At the MACE-MPA-0 (machine-learned potential) level, the (010) surface of MgSnO2 (P21/m) (5.3 Å film) shows an E_surf of 0.74 J/m². According to DFT (PBE), a tantalum-for-tungsten substitution (Ta_W) in a sheet of Cu2WP2Cl2 (1 in 4) (remark: doubtful) has an ionization potential of 4.49 eV. At the PET-MAD-S 1.6+D3(BJ) (machine-learned potential) level, a beta-AlGaO3(100) slab (15.7 Å film) shows an E_surf of 1.21 J/m². At the DFT (PBEsol) level, a trigonal MnZnSe2(10-10) slab (P-3m1) (6.5 Å film) shows a magnetization M of 1.21 μ_B/atom. According to DFT (PBE), AlIn5N6 (P31m) has a unit cell dimension a of 6.064 Å, a cell length c of 5.657 Å, a density of 6.314 g/cm3, an average nearest-neighbor distance ⟨dNN⟩ of 2.063 Å and an average distance d_avg from In to the 4 nearest atoms of 2.184 Å. According to DFT (PBE), a boron-for-nitrogen substitution (B_N) in tetragonal Zr2CN (P4/mmm) (1 in 8) has a unit cell dimension a of 3.305 Å, a cell length c of 4.669 Å, an average nearest-neighbor distance at the 6-coordinate dopant site of 2.350 Å and a change in cell volume per atom of 1.234 %. At the DFT (PBEsol) level, hexagonal In2AlGaSn8P4 (P-6m2) shows an enthalpy of formation of 0.02 eV atom⁻¹. At the hybrid DFT (HSE06) level, the neutral silicon vacancy (V_Si) (site 2 of 2) in monoclinic GeSi2N4 (P2_1/m) (28-atom cell) shows a calculated max. energy gap near EF of 2.658 eV, a calculated gap between the highest occupied and lowest unoccupied levels of 0.000 eV and a maximum site-projected spin moment of 0.715 Bohr magnetons. At the DFT (PBE) level, a trigonal Lu2O3(0001) slab (P-3m1) (11.3 Å film) (remark: doubtful: it includes the strain energy of another functional's geometry) shows an E_surf of 0.52 J/m². At the hybrid DFT (HSE06) level, 2H-WSe2 (P63/mmc) shows a calculated max. energy gap near EF of 1.532 eV and a calculated gap between the highest occupied and lowest unoccupied levels of 1.532 eV. In experiments on it, the band gap is 1.2 eV (2H). According to vdW-DF-C09, a trigonal InGaNSb(11-20) slab (P3m1) (7.8 Å film) has an E_vac − E_CBM of 4.29 eV. According to DFT (PBEsol), BiSbRuFeO6 (R3) has a magnetization M of 0.37 μ_B/atom. According to DFT (PBE), BaSrAg4As4 (I41/amd) has a volume per atom of 23.4 Å3/atom. At the HSE06@PBE level, a trigonal MgZn2Te3(11-20) slab (P3m1) (4.4 Å film) shows an ionization potential of 6.09 eV. At the DFT (PBEsol) level, Zn substituting for Ga (site 1 of 4) in InGa2P3 (Cm) (25% Zn) shows a unit cell dimension a of 14.63 Å, a b of 3.904 Å, a cell length c of 9.441 Å, an average nearest-neighbor distance at the 4-coordinate dopant site of 2.352 Å and a change in cell volume per atom of -0.858 %. At the DFT (PBE) level, a magnesium-for-cadmium substitution (Mg_Cd) in hexagonal LiCd (P-6m2) (1 in 18) shows a N(E) within ~0.4 eV of EF of 0.391 states/eV per atom. At the MS2 level, a niobium-for-tantalum substitution (Nb_Ta) in hexagonal TaMoC2 (P-6m2) (25% Nb) shows a N(E) within ~0.4 eV of EF of 0.518 states/eV per atom. According to HSEsol, a neutral I vacancy in CsCl-type CsI (Pm-3m) (32-atom cell) has a calculated max. energy gap near EF of 3.645 eV, a calculated gap between the highest occupied and lowest unoccupied levels of 0.351 eV, a cell spin magnetic moment of 1 Bohr magnetons and a maximum site-projected spin moment of 0.005 Bohr magnetons. In the lab, undoped CsI (Pm-3m) shows a band gap of 6.2 eV. At the DFT (PBEsol) level, an orthorhombic ordered PbS0.8Se0.2(010) slab (Immm) (8.9 Å film) shows an E_vac − E_CBM of 3.63 eV. According to HSE06@PBE, the (11-20) surface of SnGeSTe (R3m) (8.2 Å film) has a calculated VBM–CBM gap of 1.10 eV. At the DFT (PBEsol) level, a monoclinic Al3PAsSb(010) slab (Cm) (8.2 Å film) shows an ionization potential of 5.34 eV. At the DFT (PBE) level, a rhombohedral Ga3Al2As2Sb3(11-20) slab (R3m) (4.3 Å film) shows an E_surf of 0.40 J/m². At the DFT (PBE) level, the neutral manganese vacancy (V_Mn) in monoclinic Ba2MnO3 (C2/c) (24-atom cell) (remark: not the ground state) shows an average nearest-neighbor outward relaxation at the defect site of 0.301 Å and a greatest distance moved by any host atom of 0.499 Å. According to DFT (r2SCAN), a tungsten-for-molybdenum substitution (W_Mo) in cubic ordered Hf0.5Zr0.5Mo2 (F-43m) (6.25% W) has a N(E) within ~0.4 eV of EF of 0.532 states/eV per atom. At the r2SCAN+D3(BJ) level, As substituting for Te (site 1 of 4) in InGa3Te4 (P3m1) (25% As) (remark: doubtful) shows a cell spin magnetic moment of 0.148 Bohr magnetons and a maximum site-projected spin moment of 0.035 Bohr magnetons. According to DFT (PBE), tetragonal CoCuAl (I4mm) has a volume per atom of 12.0 Å3/atom. At the BLYP level, the (11-20) surface of Pb2SeTe (R-3m) (8.8 Å film) shows an E_surf of 0.15 J/m². At the DFT (PBE) level, the (001) surface of rutile VO2 (P42/mnm) (4.3 Å film) shows an electron work function of 4.93 eV. Measurements on VO2 (P21/c) find a work function of 4.81 eV. According to MS2, an ultrathin sheet of trigonal HfSeTe (P3m1) (1 layer) has an electron work function of 4.86 eV. At the PBE+D3(BJ) level, the neutral hafnium vacancy (V_Hf) in α-HfNBr (24-atom cell) (remark: doubtful: the moment doesn't fit the electron count, so bands are partly filled on this k-mesh) shows a cell spin magnetic moment of 3.598 Bohr magnetons and a maximum site-projected spin moment of 0.434 Bohr magnetons. According to DFT (PBE), a trigonal ordered AlAs0.5P0.5(11-20) slab (P3m1) (5.9 Å film) has a calculated VBM–CBM gap of 1.12 eV. At the DFT (PBEsol) level, SnSi5C6 (Pm) shows a unit cell dimension a of 5.481 Å, a b of 3.158 Å and a cell length c of 7.752 Å.